HSE06 hybrid DFT gives MgCdZn5Se7 (R3m) a crystal density of 4.943 g/cm³, an average nearest-neighbor distance ⟨d_NN⟩ of 2.491 Å, an a of 4.093 Å, a unit cell dimension c of 70.62 Å and an average of the 4 shortest interatomic distances from the Se site of 2.513 Å.
AM05 gives YTeF (R-3m) a computed electronic band gap of 0.41 eV.
r2SCAN+D4 predicts that K2CdThTe2S2 (P2/m) has a m_e* of 0.56 m0.
WC predicts that PbGeSn2S3Se (Pm) (remark: doubtful: it includes the strain energy of another functional's geometry) has an enthalpy of formation of -0.42 eV/atom.
r2SCAN meta-GGA predicts that PbMn2O6 (P-31m) (remark: not the ground state) has a volume of 10.7 Å³ per atom.
r2SCAN meta-GGA gives Hf3C2N (P-3m1) (+3.6% shear strain between [0001] and [1-100]) an electronic DOS in a window of about ±0.2 eV centered on the Fermi energy of 0.149 states/eV per atom, a total energy per atom referenced to zero strain of 9.968 meV per atom and a shear stress of 7.427 GPa.
DFT (PBEsol) gives La2NiZnSi2 (Pmm2) (remark: doubtful: it relaxed to a cell whose proportions differ from the given one's by over 8%) a computed electronic band gap of 0.00 eV.
AM05 gives K2MgSiS4 (I-42m) (remark: without LO-TO splitting) a highest-frequency Γ mode without LO–TO splitting of 505 cm-1.
r2SCAN meta-GGA predicts that CaCdAl8O14 (C2) (uniaxially strained by -0.75% along [010]) has a volume of 12.2 Å³ per atom.
DFT (PBEsol) predicts that α-quartz GeO2 (P3121) (+3% biaxial strain in the (0001) plane, other dimensions held) has a lowest ω_opt(Γ) (< 0 if imaginary) of 104.8 cm-1, a mean clamped-ion dielectric constant of 3.107, a direction-averaged n(0) of 1.763 and a signed birefringence (n_ε − n_ω) of 0.021. In experiments on unstrained GeO2 (P42/mnm), the electronic permittivity is 4.4 (along c). In experiments on unstrained GeO2 (hexagonal, P3121), the size of the birefringence is 0.04. In experiments on unstrained GeO2 (quartz, P3121), the refractive index is 1.735.
DFT (PBEsol) predicts that V2In3 (C2/m) has a lowest ω_opt(Γ) (< 0 if imaginary) of 72.07 cm-1.
HSE06 hybrid DFT gives Al5P3Sb2 (R3m) (under biaxial strain of -1.5% in the (10-10) plane) a computed direct gap E_g,dir of 1.062 eV, a total energy per atom referenced to zero strain of 5.148 meV per atom and an average of the two in-plane principal stresses (tension taken as positive) of -2.339 GPa.
HSE06+D3(BJ) gives alpha-Bi2Te3 (uniaxially strained by -1.5% along [11-20]) a computed electronic band gap of 0.60 eV. Experiment gives unstrained Bi2Te3 (R-3m) a band gap of 0.15 eV (0 K).
PBEsol0 predicts that NaAgLiSb (P63mc) (-1% biaxial strain in the (0001) plane) has a volume of 20.9 Å³ per atom.
HSE06 hybrid DFT gives Cs2TlCl3 (Immm) (-0.75% biaxial strain in the (001) plane) a d_max from Cs to its first coordination shell of 3.550 Å and an out-of-plane strain normal to (001) of 0.679 %.
r2SCAN meta-GGA gives CuIn2 (I4/mcm) (cell parameters taken from AuIn2) an average nearest-neighbor distance ⟨d_NN⟩ of 2.899 Å and an average of the 10 shortest interatomic distances from the Cu site of 2.900 Å.
HSE06 hybrid DFT predicts that In2SnTeO8 (Cmmm) (remark: without LO-TO splitting) has a highest-frequency Γ mode without LO–TO splitting of 777 cm-1.
Stillinger-Weber (force field) gives CdZn3Se3Te (P3m1) a Hill-averaged shear modulus G_H of 28.40 GPa, a Young's modulus (Voigt–Reuss–Hill average) of 74.67 GPa, a C11 of 121.2 GPa, a C12 of 55.38 GPa, a C13 of 40.94 GPa and a C33 of 95.02 GPa.
GFN1-xTB (tight binding) gives zinc-blende GaN (F-43m) (+3% biaxial strain in the (110) plane) a total energy per atom referenced to zero strain of 13.76 meV per atom and an average of the two in-plane principal stresses (tension taken as positive) of 5.438 GPa.
r2SCAN meta-GGA predicts that Mg3ZnSe4 (Cmmm) has an enthalpy of formation of -1.21 eV/atom.
PET-MAD-S 1.6 (machine-learned potential) gives HfMoSn (I4/mmm) (cell parameters taken from HfNbSn) (remark: without LO-TO splitting) a highest-frequency Γ mode without LO–TO splitting of 191 cm-1.
rev-vdW-DF2 predicts that Cs3Ag2Cl (P4/mmm) has a K_0 of 11 GPa.
DFT (PBEsol) gives Hf3TaO (Pm-3m) an electronic DOS in a window of about ±0.2 eV centered on the Fermi energy of 0.528 states/eV per atom.
DFT (PBEsol) gives Ca2AuZn2 (Immm) a K_0 of 54 GPa.
SevenNet-l3i5 (machine-learned potential) predicts that TiIrAl4 (Cmmm) has a volume of 18.1 Å³ per atom.
DFT (PBEsol) predicts that V3Cu4 (P6/mmm) has an electronic DOS in a window of about ±0.2 eV centered on the Fermi energy of 0.676 states/eV per atom, a Hill-averaged shear modulus G_H of 38.43 GPa, a Young's modulus (Voigt–Reuss–Hill average) of 106.9 GPa, a C11 of 249.7 GPa, a C12 of 137.6 GPa and a C13 of 96.80 GPa.
HSE06 hybrid DFT gives LiCo2P2 (I4/mmm) (cell parameters taken from MgCo2P2) (remark: without LO-TO splitting) a highest-frequency Γ mode without LO–TO splitting of 578 cm-1.
PET-OMat-S (machine-learned potential) gives AuSnBi (P3m1) a lowest ω_opt(Γ) (< 0 if imaginary) of 74.20 cm-1.
PBEsol+DMFT gives FeB4 (Immm) a computed electronic band gap of 0.00 eV. Measurements on FeB4 (Pnnm) find a band gap of 0 eV (a metal, no gap).
r2SCAN meta-GGA gives CaV2O4 (Fd-3m) a computed electronic band gap of 0.00 eV. In experiments on CaV2O4 (calcium ferrite type, Pnma), the optical gap is 0.07 eV (polycrystal, onset of interband conductivity, optical conductivity).
vdW-DF3-opt2 gives Ba3Se (R-3m) a computed electronic band gap of 0.00 eV.
Stillinger-Weber (force field) predicts that CdZn4Se5 (R3m) (remark: without LO-TO splitting) has a highest-frequency Γ mode without LO–TO splitting of 331 cm-1.